Task: estimate the r2SCAN+D3(BJ) result for the (010) surface of Cd2HgTe3 (Cc) (20.7 Å film).
Answer: ionisation energy 5.37 eV

Q: What does GGA-PBEsol give for the (100) surface of Cs2AgBiCl6 (I4/m) (11.3 Å film)?
A: The ionisation energy is 5.67 eV.
When Cs2AgBiCl6 (Fm-3m) is measured, the ionisation energy is 6 eV (film, UPS).

Q: What does GGA-PBEsol give for a (101̄0)-oriented slab of AlSiO₃ (≈8-Å-thick layer with the outermost O substituted by S, indices in the ordered crystal's lattice basis)?
A: The ionisation energy is 5.69 eV.

Task: estimate the r²SCAN result for the (112̄0) surface of Pb₂CdSnTe₄ (R3m) (film 4.5 angstroms in thickness).
Answer: ionisation energy 5.07 eV